Task: estimate the r²SCAN+rVV10//rev-vdW-DF2 result for SiH₃* on Si-terminated t-WSi₂(112) (remark: the same calculation in rev-vdW-DF2 missed its lab check; some starts fell apart, so it may be short-lived).
Answer: formation energy (against SiH4(g) and H2(g)) -0.90 eV

Q: What does ωB97M-V/SMD//B3LYP-D4 give for the first transition state in the aqueous oxidation of the Si-H bond of Si-H at a corner of a ten-atom cage cut from silicon and capped with H, as on a (111) face (a cluster model of silicon) by HO2⁻ (3 further explicit waters, etchant at 1 mol/L, multistep oxidation; at this point: Si-O forms)?
A: The Si-H Wiberg bond order (bond to the leaving group) is 0.90, the intrinsic atomic orbital charge on the central Si is 0.23 e, the intrinsic atomic orbital charge on the leaving H is -0.13 e and the Si-O Wiberg bond order (forming bond) is 0.22.

Task: estimate the rev-vdW-DF2 result for the BH₂F adsorbate on Ru(0001) (remark: this method missed its lab check; a bond is so stretched that an adsorbate may be little more than its pieces).
Answer: adsorption energy (negative if bound) -2.20 eV and formation energy (against BH3(g), HF(g) and H2(g)) -3.63 eV

Task: estimate the r²SCAN+rVV10 result for the reaction Al-N + H2O → Al-OH + H-N of one molecule with one Al-N bond in AlN in non-crystalline form (one site picked for a low TS, d(Al–N) = 1.86 Å, CN(attacked Al) = 4 N, CN(leaving N) = 4 Al, ∠Al–N–Al = 86°, 107°, 162° to the bond) (remark: this method missed its lab check on reaction energies; a learned potential made the glass; other bonds change too; the search is unsure in glasses with a metal; the molecule falls apart with no barrier; the attacked bond doesn't fully break).
Answer: reaction energy (from the free gas and the empty glass, negative if favourable) -1.63 eV

Task: estimate the LAK on r²SCAN geometries result for an O atom (bonded to 3 In at 2.08 to 2.16 Å) in amorphous In-Ga-Zn oxide (In:Ga:Zn = 3:1:2) (defect-free, quenched sample 1) (remark: such values missed their lab check; a learned potential made the glass).
Answer: quadrupole coupling C_Q of ¹⁷O 3.93 MHz

Q: What does HSE06 on r²SCAN geometries give for aluminum-doped silicon (Fd-3m) with a substitutional dopant concentration of 7.7×10²⁰ cm⁻³ (1.56 at.%) (neutral dopants in a periodic supercell, undoped r2SCAN lattice parameters, without SOC) (remark: not checked against measurements)?
A: The shift of the valence band edge on doping (aligned at the host's cores) is 0.147 eV, the spectral weight kept by the valence band edge is 94 %, the share of the valence band edge on Al is 3.3 %, the shift of the conduction band edge on doping (aligned at the host's cores) is 0.051 eV, the spectral weight kept by the conduction band edge is 99 % and the share of the conduction band edge on Al is 1.0 %.

Task: estimate the ωB97X-D3(BJ) result for gaseous GaCl(OiPr)⁻ (singlet, anion of: chloro(isopropoxo)gallium).
Answer: Ga-Cl distance 2.431 Å, Ga-O distance 1.886 Å and Cl-Ga-O angle 98 degrees

Task: estimate the r²SCAN+rVV10 result for the RuAl(110)-supported Mo_2 cluster (bare support) (putative global minimum, unreacted with the surface) (remark: this method missed its lab check; the program warned about an electronic state; the slab's magnetism may be an artefact).
Answer: binding energy per atom against isolated adatoms (positive if bound) 0.07 eV, energy to detach one atom as an isolated adatom 0.13 eV, energy per atom relative to the bulk metal 1.40 eV and binding energy per atom against free atoms (positive if bound) 4.58 eV

Q: What does B2GP-PLYP-D3(BJ)//ωB97X-D3(BJ) give for gaseous SiMe2F (name: fluorodimethylsilicon)?
A: The adiabatic electron affinity is 1.05 eV.

Task: estimate the CCSD(T)//PBE0-D3(BJ) result for the gas-phase reaction SbH2(OtBu) → SbH + tBuOH (remark: not checked against measurements; the products need a change of spin).
Answer: activation enthalpy at 298 K (one step) 186.4 kJ/mol

Task: estimate the DFT (r2SCAN) result for 4H hexagonal Ag.
Answer: lattice constant a 2.901 Å and lattice constant c 9.504 Å
As measured, it has a = 2.886, c = 10 Å (diffraction).

Task: estimate the PBE0-D3(BJ) result for the gas-phase reaction SbMe2(NiPr2) → SbMe2 + NiPr2.
Answer: Sb-N distance to the leaving ligand in the reactant 2.028 Å, total Wiberg-Mayer bond order to the leaving ligand 0.86, relaxed force constant of the bond that breaks 261 N/m, Bader charge on the leaving ligand in the reactant -0.54 e and electronic dissociation energy to unrelaxed fragments 234 kJ/mol

Task: estimate the ωB97M-V without VV10//ωB97X-D3(BJ) result for gaseous InCl2(Me-amd) (name: dichloro(N,N'-dimethylacetamidinato)indium).
Answer: dipole moment 6.57 D

Q: What does ωB97M-V//r²SCAN+rVV10 give for the reaction N-H* + ZrCp(NMe2)3 → N-Zr(C5H5)(NMe2)2* + HNMe2 (first ligand exchange) on β-Si3N4(0001) with 6.0 NH2 and 6.0 NH per nm² (1.50 nm² cell) (remark: r2SCAN+rVV10 missed its lab check on barriers; includes a rearrangement after desorption)?
A: The overall barrier (largest rise from any state to a later one, desorption included) is 1.12 eV.

Task: estimate the LAK + Landauer transport result for interstitial C at the asymmetric 52.2° grain boundary (3 -4 0)/(2 -11 10) (Σ75) in bcc Mo (site ranked 26 of 140 from the most stable by a learned potential, 0.67 solute atoms per nm²) (remark: the same calculation in r2SCAN missed its lab check on pure metals' clean boundaries).
Answer: specific resistance added to the clean boundary's 0.012 fΩ m², specific resistance 1.01 fΩ m², mean electron reflection probability (incident from the (3 -4 0) grain) 53.8 %, mean electron reflection probability (incident from the (2 -11 10) grain) 53.1 % and Landauer conductance per area 0.5288 ×10¹⁵ S/m²

Task: estimate the scalar-relativistic r²SCAN result for an isolated pair of neutral Y and Re atoms (lowest electronic state found, relative to the separate atoms) (remark: not checked against measurements; lacks spin-orbit coupling, which matters here).
Answer: interaction energy (1.8 Å apart) 1.003 eV, interaction energy (2 Å apart) -1.581 eV and interaction energy (2.2 Å apart) -2.556 eV

Task: estimate the ωB97X-D3(BJ) result for gaseous MoF3Cl2⁺ (singlet, cation of: dichlorotrifluoromolybdenum).
Answer: Hirshfeld charge on the Mo atom 1.09 e, least positive Hirshfeld charge on one F atom -0.13 e, most positive Hirshfeld charge on one F atom -0.10 e and Hirshfeld charge on each Cl atom 0.14 e

Q: What does r²SCAN-D4//ωB97X-D3(BJ) give for the vapor-phase conversion of WBr₅ and SiH₃ into WBr₄ and SiH₃Br by an abstraction mechanism (remark: the same calculation in ωB97M-V missed its lab check on transition metals' reaction enthalpies; strong spin-orbit coupling is left out)?
A: The reaction enthalpy at 298 K is -184.1 kJ/mol.

Q: What does ωB97M-V without VV10//ωB97X-D3(BJ) give for gaseous Pd(CO)3 (name: tricarbonylpalladium)?
A: The dipole moment is 0.00 D.

Q: What does DFT (r2SCAN) give for polar orthorhombic (Pca21) ZrO2 with Ge on 3.12% of the cation sites and uncompensated vacancies on 1.56% of the O sites (stress-free, one quasi-random Zr31GeO63 cell, uniform polarization reversal with oxygen crossing the cation planes, through Pbcm) (remark: the same calculation in r2SCAN+rVV10 missed its lab check; real films switch at far lower fields)?
A: The intrinsic coercive field from the path's steepest slope (forward) is 13.7 MV/cm and the intrinsic coercive field from the path's steepest slope (backward) is 13.7 MV/cm.

Task: estimate the hybrid DFT (HSE06) result for a substitutional Ag impurity at the Mg site in periclase (MgO) (most stable geometry for each charge state) (remark: not checked against measurements).
Answer: relaxation volume (charge -1, Fermi level at the valence band top) 12.0 Å³, relaxation volume (charge -1, Fermi level at the conduction band bottom) 1.7 Å³, slope of the formation energy with tensile biaxial strain in the (001) plane (charge -1, Fermi level at the valence band top) -170 meV/% and slope of the formation energy with tensile strain under uniaxial stress along [110] (charge -1, Fermi level at the valence band top) -81 meV/%

Q: What does PBEsol on r²SCAN+rVV10 geometries give for perovskite BaTiO3 with 1 Si for Ti in 8 formula units (stress-free, space group Cm, pseudocubic axes a ≤ b ≤ c) (remark: this method missed its lab check; functionals give different space groups)?
A: The optical permittivity along a is 5.94, the optical permittivity along b is 5.94 and the optical permittivity along c is 5.33.

Q: What does hybrid DFT (HSE06) give for wurtzite AlN with B on 8.33% of the cation sites and Gd on 8.33% of the cation sites (stress-free, one quasi-random Al40B4Gd4N48 cell, single domain) (remark: not checked against measurements)?
A: The piezoelectric constant e33 is 1.73 C/m², the piezoelectric constant e31 is -0.47 C/m², the piezoelectric constant e15 is -0.34 C/m² and the piezoelectric constant e31,f of a clamped film is -1.11 C/m².

Task: estimate the PBEsol + dilute-defect thermodynamics result for off-center substitutional Si at the Sc site in ScSi (Cmcm, No. 63) (remark: not checked against measurements).
Answer: effective formation energy at low temperature (stoichiometric crystal) 2.61 eV

Task: estimate the r²SCAN + T-matrix and Boltzmann transport result for a substitutional P impurity at the B site in cubic BAs (F4̄3m, No. 216) (defect charge +2, concentration 1e20 cm⁻³, carrier-phonon scattering not included) (remark: this method missed its lab check on dopants that give free carriers).
Answer: mean phonon-defect scattering rate (1.5 THz) 0.062 ns⁻¹, mean phonon-defect scattering rate (2 THz) 0.23 ns⁻¹, mean phonon-defect scattering rate (3 THz) 2.0 ns⁻¹, mean phonon-defect scattering rate (4 THz) 25 ns⁻¹, mean phonon-defect scattering rate (6 THz) 39 ns⁻¹ and mean phonon-defect scattering rate (8 THz) 15 ns⁻¹

Task: estimate the HSE06 (partly with r²SCAN force constants) + T-matrix and Boltzmann transport result for a substitutional Pt impurity at the C site in 3C-SiC (F4̄3m, No. 216) (q = +1, 1 unpaired spin, without phonon-carrier scattering) (remark: the same calculation in r2SCAN missed its lab check on dopants that give free carriers; the defect's scattering is probably a little low; leaves out scattering by the defect's spin or reorientation; from a small supercell, whose images affect the defect strongly).
Answer: threshold defect concentration (lowering the lattice thermal conductivity at 300 K by 10%) 2.1e+18 cm⁻³ and threshold defect concentration (lowering the lattice thermal conductivity at 300 K by 50%) 3.1e+19 cm⁻³

Task: estimate the HSE06 on r²SCAN geometries result for a Ga atom (bonded to 4 O at 1.80 to 1.91 Å) in amorphous oxide of Ga and Zn in the atomic ratio 2:1 (undefected host, quenched structure no. 2) (remark: such values missed their lab check; a learned potential made the glass).
Answer: quadrupole coupling C_Q of ⁷¹Ga -15.9 MHz

Q: What does ωB97M-V without VV10//ωB97X-D3(BJ) give for gaseous Ti(vinyl)(OMe)3 (name: trimethoxo(vinyl)titanium)?
A: The dipole moment is 1.87 D.

Q: What does r²SCAN+rVV10 give for the reaction Hf(MeCp)2Me(OMe) → Hf(MeCp)2(OMe)* + Me* (Hf(MeCp)2Me(OMe) = methoxo(methyl)bis(methylcyclopentadienyl)hafnium) on Cu(111) (clean surface) (1.48 nm² of surface per supercell) (remark: not checked against measurements)?
A: The reaction energy (from the separated reactants to the adsorbed products) is -1.20 eV.

Task: estimate the transition-state theory on rev-vdW-DF2//r²SCAN+rVV10 result for HfCl4 adsorbed on a full inhibitor layer of diethyl disulfide (bound by Et2S2 → 2 C2H5S*; 2.7 per nm²) on W(110) (clean surface) (supercell area 1.48 nm², p_gas = 10 Pa) (remark: not checked against measurements; with estimated vibrations).
Answer: log10 of the equilibrium fractional coverage by the intact molecule, ignoring reactions (250 °C) -9.3

Task: estimate the RPBE//rev-vdW-DF2 result for the surface reaction CH₃_ads → CH₂_ads + H_ads on C54-type TiSi₂(131) terminated by both Si and Ti atoms (axis convention a < b < c) (remark: not checked against measurements).
Answer: reaction energy (each species adsorbed separately) 0.19 eV

Q: What does ωB97M-V/SMD//B3LYP-D4 give for the breaking of the Ge-Si bond in a cluster model of SiGe, GeH₂(SiH₃)-SiH₃, on reaction with HF in the aqueous phase (adduct-free direct pathway, 1 M etchant, 3 added explicit waters) (remark: this method missed its lab check)?
A: The Gibbs energy of the reactant complex relative to the separated reactants (25 °C) is 29.8 kJ/mol, the Gibbs energy of the transition state relative to the separated reactants (Ge-F forms, Ge-O forms, Ge-Si breaks and H transfer, 25 °C) is 173.9 kJ/mol and the Gibbs energy of the product complex relative to the separated reactants (25 °C) is 15.2 kJ/mol.